Simulation summary

crystal, symmetry, system, functional, remark, result, expt.
Ti5Co11, No. 99, -, MEAM (force field), -, bulk modulus K 183 GPa, -
SrW6O18, No. 191, -, LDA, -, theoretical electronic band gap 0.00 eV, -
CoCuAl2, No. 10, -, revPBE, -, DOS near EF (about ±0.2 eV) 0.554 states/eV per atom; average Fermi velocity 4.213 10⁵ m/s, -
SnReSe4, No. 156, at 2 GPa, LDA, -, DOS near EF (about ±0.2 eV) 0.576 states/eV per atom; spin polarization near the Fermi level 35.33 %; maximum atom-resolved spin moment 0.647 μB, -
OsAgS3, R3c, -1% biaxial strain in the (0001) plane, PBE, -, unit cell dimension a 6.230 angstrom; c-axis lattice parameter 16.20 angstrom; density ρ 7.215 g/cc; avg. NN distance rNN 2.342 angstrom; shortest bond length from Ag to its first coordination sphere 2.500 angstrom; longest Ag bond length in the first coordination shell 2.589 angstrom, -
TiMo2PtTe8, Pmm2, -, r2SCAN, -, DOS near EF (about ±0.4 eV) 0.227 states/eV per atom, -
CaPbNb2O6, No. 99, -, SevenNet-l3i5 (machine-learned potential), -, ΔEf -2.30 eV/atom, -
orthorhombic perovskite ScAlO3, -, "(010) biaxial strain, ε = -1.5%", rigid-ion Morse (force field), -, strain energy 5.867 meV per atom; average in-plane stress (σxx + σyy)/2 (tensile > 0) -6.721 GPa, -
TaN, P63/mmc, -, PET-OMat-S (machine-learned potential), -, bulk modulus K 351 GPa, "TaN (P-6m2): bulk modulus = 351 GPa (powder, in situ high-pressure X-ray diffraction)"
PdNiSi2, No. 11, "(001) biaxial strain, ε = +4.5%", PET-OMat-S (machine-learned potential), -, atomic volume 14.1 Å³/atom, -
Fe8PtNi3, No. 164, -, MACE-MPA-0 (machine-learned potential), without LO-TO splitting, highest Γ-point phonon frequency 216 1/cm, -
MoRuN2, No. 194, -, WC, doubtful: it includes the strain energy of another functional's geometry, ΔEf -0.07 eV/atom, -